Simulation summary

r2SCAN+U gives MoLiO2 (I4_1/amd) a theoretical least direct gap of 3.33 eV.

HSE06 predicts that Mn3BaS4 (P3_121) has a theoretical least direct gap of 3.44 eV and a density of 3.60 g/cm³.

r2SCAN+U predicts that VCrO3 (Ibca) has a theoretical least direct gap of 1.36 eV.

HSE06 predicts that Ag6K6BrF23 (Cm) has a theoretical least direct gap of 2.27 eV and a theoretical band gap with spin-orbit coupling of 2.13 eV.

HSE06 gives BaNdAgTe3 (Cmcm) (remark: 4f levels left out) a theoretical least direct gap of 1.60 eV and a theoretical band gap with spin-orbit coupling of 1.07 eV.

HSE06 gives RuSiO4 (I4_1md) a theoretical least direct gap of 2.12 eV.

HSE06 predicts that ordered GaAs0.6P0.4 (Cmc2_1) has a theoretical least direct gap of 1.66 eV, a density of 4.82 g/cm³ and an energy above competing phases of 13 meV/atom. In experiments on GaAs0.6P0.4 (alloy, F-43m), the band gap is 1.91 eV (300 K).

r2SCANh predicts that Tc4Li3ON7 (P6_3mc) has a theoretical least direct gap of 1.60 eV, a density of 6.12 g/cm³ and an energy above competing phases of 94 meV/atom.

r2SCANh gives diboron trioxide-I a theoretical least direct gap of 8.62 eV, a density of 2.55 g/cm³ and an energy above competing phases of -1674 meV/atom. In experiments on it, the density is 2.56 g/cm³ (B2O3-I (hexagonal)).

HSE06+D3 gives Mg2KSbTe (Pnma) a theoretical least direct gap of 1.94 eV, a density of 3.73 g/cm³ and an energy above competing phases of 31 meV/atom.

HSE06 predicts that Zn5MnO11H6F (P3m1) has a theoretical least direct gap of 1.22 eV.

r²SCAN predicts that ordered In0.25Al0.75N (P2_1) has a theoretical least direct gap of 3.14 eV.

r²SCAN predicts that SrInO2(NO2) (P21/c) has a theoretical least direct gap of 2.31 eV.

HSE06 gives Mn3Te2Cl4 (Pnnm) a theoretical least direct gap of 1.75 eV.

r2SCAN+rVV10 predicts that ScAsS3 (Pnma) (no spin) has a theoretical least direct gap of 1.08 eV.

r2SCAN+rVV10 predicts that Ag2Be2SnS5 (Pc) has a theoretical least direct gap of 1.76 eV.

r2SCAN+rVV10 predicts that NiTe7O15 (P1) has a theoretical least direct gap of 1.19 eV.

HSE06 predicts that Cu2RhIrRe2S8 (I-42m) has a theoretical least direct gap of 1.26 eV, a theoretical band gap with spin-orbit coupling of 1.08 eV, a density of 7.49 g/cm³ and an energy above competing phases of -18 meV/atom.

HSE06+D3 predicts that zinc-blende CdTe (F-43m) has a theoretical least direct gap of 1.70 eV, a theoretical band gap with spin-orbit coupling of 1.39 eV, a density of 5.96 g/cm³ and an energy above competing phases of -250 meV/atom. In experiments on it, the band gap is 1.49 eV (300 K), the band gap is 1.51 eV (single crystal, 300 K, optical absorption) and the density is 5.85 g/cm³ (300 K).

B3LYP predicts that TaThN3 (Pnma) has a theoretical least direct gap of 1.93 eV, a theoretical band gap with spin-orbit coupling of 1.85 eV, a density of 11.30 g/cm³ and an energy above competing phases of -121 meV/atom.

r2SCAN0 predicts that β-calcium tetraborate has a theoretical least direct gap of 10.21 eV, a density of 3.41 g/cm³ and an energy above competing phases of -5 meV/atom.

r²SCAN gives Sc2Ca2O5 (Pbam) a theoretical least direct gap of 3.80 eV.

HSE06 predicts that Cd2SrO3 (C2/m) has a theoretical least direct gap of 2.40 eV.

r²SCAN gives LaNdAl2O6 (I-42m) (remark: 4f levels left out) a theoretical least direct gap of 3.97 eV.